Simulation summary

Compound; Space group; Case; lab value; Method; Remark; Result
In2ScAl2N5; R3m; on the lattice of In2GaAl2N5; -; PBEsol; -; lowest optical phonon at the zone centre (negative if imaginary) 51.68 cm⁻¹
monoclinic Cs2ScInTe4; C2; -; -; r2SCAN; -; formation energy -1.18 eV per atom
rhombohedral Hf2Nb5; R-3m; -; -; r²SCAN+SOC; -; density of states within about 0.2 eV of the Fermi level 1.388 states/eV per atom
orthorhombic ScAl2N3; Imm2; -; -; LDA; -; volume 11.4 Å³ per atom
tetragonal YNi2GeP; I4mm; constrained to the YRu2GeP lattice; -; PBEsol+DMFT; -; "largest lasting moment of a d shell in the paramagnet 0.046 μB; largest instantaneous moment of a d shell 0.982 μB; mass enhancement of the quasiparticles 1.188"
rhombohedral GaAl4AsSb4; R3m; -; -; r2SCAN; -; formation energy -0.29 eV per atom
SrInClBr2; P21/m; -; -; MACE-MPA-0 (machine-learned potential); without LO-TO splitting; highest zone-center phonon 175 cm⁻¹
orthorhombic In2Ga2AlSb5; Imm2; -; -; GW (G₀W₀@HSE06); -; calculated band gap 1.00 eV
Ga2Al2As3Sb; C2; -3% biaxial strain in the (001) plane; -; GFN1-xTB (tight binding); -; volume 23.1 Å³ per atom
orthorhombic Cd2SnO4; Pbam; -; volume = 12.51 Å³/atom (diffraction); PBEsol+D3; -; volume 12.7 Å³ per atom
cubic TiNbMo4; F-43m; -; -; HSE06; -; "Poisson's ratio (Hill average) 0.353; longitudinal speed of sound in a polycrystal 6.190 km/s; transverse speed of sound in a polycrystal 2.948 km/s; elastic Debye temperature 386.3 K"
rhombohedral Sc2Se3; R-3c; constrained to the Sc2S3 lattice; unstrained Sc2Se3 (Fddd): band gap = 2.13 eV; HSE06; -; calculated smallest direct gap 1.754 eV
hexagonal Hf4ZnSnO2; P-6m2; -; -; PBEsol; -; "elastic constant C33 214.3 GPa; elastic constant C44 55.44 GPa; Poisson's ratio (Hill average) 0.345; longitudinal speed of sound in a polycrystal 4.148 km/s; transverse speed of sound in a polycrystal 2.016 km/s; elastic Debye temperature 268.9 K"
orthorhombic Ga2AlP2As; Imm2; -; -; PBEsol; -; calculated band gap 1.37 eV
rhombohedral YAl3O6; R3; under uniaxial strain of +1.5% in the [0001] direction; -; r2SCAN; -; "lattice constant a 5.009 Å; lattice constant c 13.39 Å; density 4.554 g/cm³; mean distance to the nearest neighbour 1.906 Å; shortest distance from Al to its first shell of neighbours 1.853 Å; longest distance from Al to its first shell of neighbours 1.993 Å"
monoclinic CaGa2SiP3N; Cm; -; -; SevenNet-0 (machine-learned potential); -; formation energy -0.50 eV per atom